crystal & symmetry & case & theory & remark & result & experiment \\
\hline
CuCl & - & (110) film, about 9 Å thick, with I for the outermost Cl & PBE+D3(BJ) & - & ionization potential 4.57 eV & - \\
Cd5SSe2Te2 & R3m & (11-20) surface, 8.9 Å film & DFT (PBEsol) & doubtful: it includes the strain energy of another functional's geometry & surface formation energy 0.26 J/m² & - \\
In4Te2SeS & #156 & - & PBE+D3(BJ) & - & length of lattice vector a 4.140 angstrom; length of lattice vector c 16.98 angstrom & - \\
PbCdNa2 & #216 & gallium replacing cadmium (GaCd), 1 in every 8 substituted & DFT (PBEsol) & - & substitution energy E_sub 0.51 eV & - \\
Hf3Nb2C5 & R-3m & Sc substituting for Hf (site 1 of 2), 16.7% Sc & r2SCAN meta-GGA & - & N(E) within ~0.4 eV of EF 0.242 states/eV per atom & - \\
zinc silicon nitride & #160 & - & DFT (PBE) & - & C13 80.68 GPa; C33 340.9 GPa; C44 75.40 GPa & - \\
ceria & #139 & hydrogen replacing oxygen (HO), +1.6% biaxial strain in the (001) plane, 1/16 doping & DFT (PBE) & - & length of lattice vector a 3.925 angstrom; length of lattice vector c 5.429 angstrom; mean distance between the dopant and its 4 nearest neighbours 2.435 angstrom; change in average atomic volume 0.274 % & - \\
PbSi2N4 & #9 & - & HSEsol & - & calculated energy gap 1.96 eV & - \\
CuPt-ordered AlInP2 & #160 & - & DFT (PBE) & - & length of lattice vector a 4.047 angstrom; length of lattice vector c 19.86 angstrom; density ρ 3.604 g cm⁻³; ⟨dNN⟩ 2.428 angstrom; separation of the closest pair of atoms 2.372 angstrom & - \\
GeSb2Se4 & - & bismuth replacing antimony (BiSb) (site 2 of 2) in a sheet, 1 in every 8 substituted & DFT (PBEsol) & doubtful & work function φ 5.65 eV & - \\
Sn2CuAu (11-20) surface & #187 & 10.8 Å thin film & r2SCAN meta-GGA & - & N(E) within ~0.2 eV of EF 0.371 states/eV per atom & - \\
GaCuSSe (0 1 0) surface & #9 & 11.5 Å thin film & DFT (PBEsol) & - & ⟨dNN⟩ 2.279 angstrom; vertical distance between the film's topmost and bottommost nuclei 10.21 angstrom; separation of the closest pair of atoms 2.180 angstrom & - \\
anti-K2NiF4-type Sr4Sb2O (1 0 0) surface & - & 9.9 Å thin film & HSE06@PBE & - & electron affinity 2.25 eV & - \\
orthorhombic ZnGeN2 & Pna21 & (100) surface, 8.3 Å film & DFT (PBE) & - & surface formation energy 1.53 J/m² & - \\
NiPdSi4 (11-20) surface & #166 & 3.9 Å thin film & r2SCAN meta-GGA & doubtful: it includes the strain energy of another functional's geometry & surface formation energy 1.11 J/m² & - \\
SiSn & P3m1 & neutral Si vacancy (site 2 of 3), 24-atom cell & DFT (PBEsol) & - & net spin magnetisation per cell 0.008 μB; maximum atom-resolved spin moment 0.001 μB & - \\
β-cobalt (1 1 1) surface & - & 12.0 Å thin film & DFT (PBE) & doubtful: it includes the strain energy of another functional's geometry & surface formation energy 2.04 J/m² & Co (Fm-3m): mean surface energy = 2.282 J/m² (high temperature, near melting point) \\
aluminum nitride & - & neutral aluminum-site vacancy (VAl) in a sheet, cell size N_atoms = 32 & optB88-vdW & - & net spin magnetisation per cell 3 μB; maximum atom-resolved spin moment 0.860 μB & - \\
Sb4SeTe5 (0 1 0) surface & #8 & 8.5 Å thin film & DFT (PBE) & - & ⟨dNN⟩ 2.769 angstrom; vertical distance between the film's topmost and bottommost nuclei 9.292 angstrom; separation of the closest pair of atoms 2.585 angstrom & - \\
AlScYN3 & #156 & neutral aluminum-on-yttrium antisite (AlY), 24 atoms per supercell, pure elements as reference & DFT (PBE) & - & E_form 1.39 eV & - \\
Cu2CaSrO4 & #123 & neutral oxygen-site vacancy (VO), 32 atoms per supercell, pure elements as reference & MACE-MPA-0 (machine-learned potential) & - & E_form 2.39 eV & - \\
YbSi & #63 & - & r2SCAN meta-GGA & - & length of lattice vector a 4.492 angstrom; b 10.54 angstrom; length of lattice vector c 3.870 angstrom & a = 4.19, c = 3.77 Å (on the paper's own axes) \\
BAlN2 (11-20) surface & #156 & 7.1 Å thin film & HSE06 hybrid DFT & - & calculated min. direct gap 3.580 eV & - \\
SnGeS2 & - & aluminum replacing tin (AlSn) in a sheet, 25% Al doping & DFT (PBE) & - & net spin magnetisation per cell 1 μB; maximum atom-resolved spin moment 0.162 μB & - \\
PbSi2Ge2C5 & #160 & - & DFT (PBEsol) & - & density ρ 6.286 g cm⁻³; ⟨dNN⟩ 1.945 angstrom; length of lattice vector a 3.259 angstrom; length of lattice vector c 40.37 angstrom; average bond length from Si to its 4 closest atoms 1.950 angstrom; average bond length from Ge to its 4 closest atoms 1.983 angstrom & - \\
TiZrSrBaO6 & #6 & - & rigid-ion Morse (force field) & doubtful & Debye temperature derived from elastic moduli 570.9 K & - \\
ZrO2 & Pca21 & (100) surface, 7.9 Å film & DFT (PBE) & - & electron affinity 3.64 eV & ZrO2 (phase not stated): electron affinity = 2.5 eV \\
ilmenite-type lithium niobate & #148 & - & SCAN & - & volume 11.3 A^3/atom & volume = 11.26 Å³/atom (diffraction) \\
InGa2Al3N6 & P3m1 & neutral Ga vacancy (site 1 of 2), 36-atom cell, from the pure elements & SevenNet-0 (machine-learned potential) & - & E_form 7.22 eV & - \\
chromium(III) chloride & #153 & - & DFT-LDA & - & calculated largest eigenvalue gap in the neighborhood of the Fermi level 1.404 eV; calculated energy separation between the highest filled and lowest empty states 1.404 eV & CrCl3 (phase not stated): band gap = 3.0 eV (bulk) \\
CoIn2Na3O6 (0 1 0) surface & #12 & 4.7 Å thin film & HSE06 hybrid DFT & - & calculated energy gap 2.52 eV & - \\
WMoO6 & #99 & - & DFT (PBE) & - & largest normal-mode wavenumber at the simulation cell's Brillouin-zone center 985.2 cm⁻¹ & - \\